Calculated properties

formula & symmetry & system & theory & remark & result & experiment \\
\hline
Ba$_{4}$Ta$_{2}$O$_{9}$ & P6$_{3}$/m & - & PBE0 & - & calculated widest gap near the Fermi level 6.342 eV; calculated gap between filled and empty levels 6.342 eV & - \\
Bi2SO6 & C2/c & H substituting for O (site 1 of 3), 8.33% H & r²SCAN+D4 & - & calculated widest gap near the Fermi level 2.770 eV; calculated gap between filled and empty levels 0.000 eV & - \\
Na$_{2}$BSO$_{4}$F$_{3}$ & P$\bar{1}$ & N$_\text{O}$ (site 2 of 4), 12.5% N doping & r2SCAN & - & calculated widest gap near the Fermi level 4.213 eV; calculated gap between filled and empty levels 1.862 eV & - \\
kesterite Cu2ZnSnSe4 & I-4 & - & HSE06 & doubtful & calculated widest gap near the Fermi level 0.797 eV & band gap = 1.0 eV \\
Ba$_{2}$MnAs$_{2}$O$_{8}$ & P$\bar{1}$ & Sn$_\text{As}$, 1/4 substitution & HSE06 & - & calculated widest gap near the Fermi level 2.381 eV; calculated gap between filled and empty levels 2.381 eV; net spin moment of the cell 9 μB; largest spin moment on one atom 4.286 μB & - \\
wurtz-stannite Ag$_{2}$CdGeS$_{4}$ & - & Br$_\text{S}$ (site 2 of 3), 1/16 substitution & r²SCAN+D3(BJ)-ATM & - & calculated widest gap near the Fermi level 0.672 eV; calculated gap between filled and empty levels 0.000 eV & undoped Ag2CdGeS4 (Pna21): band gap = 2.32 eV (UV/vis/NIR diffuse reflectance) \\
Ba$_{2}$Ca$_{2}$As$_{2}$O & I4/mmm & Vac$_\text{As}^{0}$, 35-atom host supercell & AK13 & doubtful & calculated widest gap near the Fermi level 0.894 eV & - \\
Sr$_{2}$BN$_{2}$F & Pnma & As$_\text{N}$ (6-fold site), 1/16 substitution & GAM & - & calculated widest gap near the Fermi level 2.378 eV; calculated gap between filled and empty levels 2.378 eV & - \\
alpha-dimagnesium tricarbide & - & - & DD-r²SCANH & - & calculated widest gap near the Fermi level 3.054 eV; calculated gap between filled and empty levels 3.054 eV & - \\
YTlSSe & P6$_{3}$mc & Te$_\text{S}$, 1/8 substitution & LC-ωPBE & - & calculated widest gap near the Fermi level 5.912 eV; calculated gap between filled and empty levels 5.912 eV & - \\
lenaite (silver iron disulfide) & - & Vac$_\text{S}^{0}$, 40-atom host supercell & PBE0 & - & calculated widest gap near the Fermi level 2.196 eV; calculated gap between filled and empty levels 2.196 eV; net spin moment of the cell 0.000 μB; largest spin moment on one atom 3.787 μB & AgFeS2 (I-42d): band gap = 0.88 eV (nanostructure, optical measurements on nanowire ensembles) \\
BaScAuSe$_{3}$ & Cmcm & Pb$_\text{Ba}$, 1/6 substitution & HSE06 & - & calculated widest gap near the Fermi level 1.532 eV; calculated gap between filled and empty levels 1.532 eV & - \\
LaTaN2O & Pmc21 & neutral N vacancy (5-fold site), 40-atom cell & HSE06 & - & calculated widest gap near the Fermi level 1.035 eV; calculated gap between filled and empty levels 0.000 eV & undoped LaTaN2O (perovskite): optical gap = 2.0 eV (powder, 298 K, diffuse reflectance onset) \\
Ba$_{2}$LaTaO$_{6}$ & R$\bar{3}$ & - & AM05 & - & calculated widest gap near the Fermi level 3.605 eV; calculated gap between filled and empty levels 3.605 eV & - \\
HgZn$_{6}$Te$_{7}$ & P1 & - & HSE06 & - & calculated widest gap near the Fermi level 1.702 eV; calculated gap between filled and empty levels 1.702 eV & - \\
thortveitite-type indium pyrosilicate & - & Mo$_\text{In}$, 1/6 substitution & RS-DDH & doubtful & calculated widest gap near the Fermi level 3.591 eV & - \\
CsTaP2O8 & C2/m & Ge substituting for P, 1 in 6 & DD-RSH-CAM & doubtful & calculated widest gap near the Fermi level 6.125 eV & - \\
AgBC4N4 & P-43m & - & DD-RSH-CAM & - & calculated widest gap near the Fermi level 9.163 eV; calculated gap between filled and empty levels 9.163 eV & - \\
Sr$_{2}$MnSi$_{2}$O$_{7}$ melilite & - & Cu$_\text{i}^{0}$, 48-atom host supercell & PBE0-1/3 & - & calculated widest gap near the Fermi level 3.367 eV; calculated gap between filled and empty levels 3.367 eV; net spin moment of the cell 19 μB; largest spin moment on one atom 4.285 μB & - \\
LuVO$_{4}$ (lutetium vanadate) & C2/c & Au$_\text{Lu}$, 1/4 substitution & r²SCANh & - & calculated widest gap near the Fermi level 2.265 eV; calculated gap between filled and empty levels 2.265 eV & LuVO4 (I41/amd): optical gap = 3.76 eV (at an unstated temperature, by optical absorption, on a single crystal) \\
Sr3HfFe2O9 & P-3m1 & neutral Sr vacancy (site 2 of 2), 45-atom cell & PBE0 & - & calculated widest gap near the Fermi level 0.824 eV; calculated gap between filled and empty levels 0.824 eV; net spin moment of the cell 22 μB; largest spin moment on one atom 3.936 μB & - \\
SnGe$_{10}$Si & P3m1 & Si$_\text{Sn}^{0}$, 48-atom host supercell & HSE06 & - & calculated widest gap near the Fermi level 0.345 eV; calculated gap between filled and empty levels 0.345 eV & - \\
epsilon-diindium trisulfide & - & - & evGW@r²SCAN & - & calculated widest gap near the Fermi level 1.569 eV; calculated gap between filled and empty levels 1.569 eV & In2S3 (β, I41/amd): band gap = 2.0 eV (direct) \\
ordered ZnSe$_{0.5}$Te$_{0.5}$ & Pmm2 & P$_\text{Se}$ (site 2 of 2), 1/6 substitution & HSE06 & - & calculated widest gap near the Fermi level 2.032 eV; calculated gap between filled and empty levels 0.000 eV & undoped ZnSe0.5Te0.5 (alloy, F-43m): band gap = 2.3 eV \\
CsCr5Se8 & C2/m & neutral Se vacancy (site 4 of 4), 28-atom cell & HSE06 & - & calculated widest gap near the Fermi level 0.366 eV; calculated gap between filled and empty levels 0.366 eV; net spin moment of the cell 32 μB; largest spin moment on one atom 3.654 μB & - \\
ordered W$_{0.25}$Mo$_{0.75}$S$_{1.5}$Te$_{0.5}$ & Pm & Vac$_\text{S}^{0}$ (site 2 of 6), 24-atom host supercell & HSE06 & - & calculated widest gap near the Fermi level 0.544 eV; calculated gap between filled and empty levels 0.544 eV & - \\
MgTl2SiTe4 & I-42m & - & DD-PBE0 & - & calculated widest gap near the Fermi level 0.846 eV; calculated gap between filled and empty levels 0.846 eV & - \\
ordered W$_{0.25}$Mo$_{0.75}$Se$_{0.5}$Te$_{1.5}$ & Cm & W$_\text{Mo}^{0}$ (site 2 of 3), 24-atom host supercell & r²SCAN+rVV10 & - & calculated widest gap near the Fermi level 0.709 eV; calculated gap between filled and empty levels 0.709 eV & - \\
TaCoCuAl & F$\bar{4}$3m & Ir$_\text{Co}$, 1/8 substitution & HSE06 & - & calculated widest gap near the Fermi level 0.355 eV; calculated gap between filled and empty levels 0.355 eV & - \\
Al6PAs4Sb & Pm & Ge substituting for Sb, 1 in 4 & AM05 & - & calculated widest gap near the Fermi level 0.600 eV; calculated gap between filled and empty levels 0.000 eV & - \\
W$_{2}$SnS$_{4}$Se$_{2}$ & P1 & - & r2SCAN & - & calculated widest gap near the Fermi level 0.491 eV; calculated gap between filled and empty levels 0.491 eV & - \\
Ga2Se5 & I4/m & Sn substituting for Ga, 1 in 8 & HSE06 & - & calculated widest gap near the Fermi level 1.085 eV; calculated gap between filled and empty levels 0.345 eV; net spin moment of the cell 1 μB; largest spin moment on one atom 0.151 μB & - \\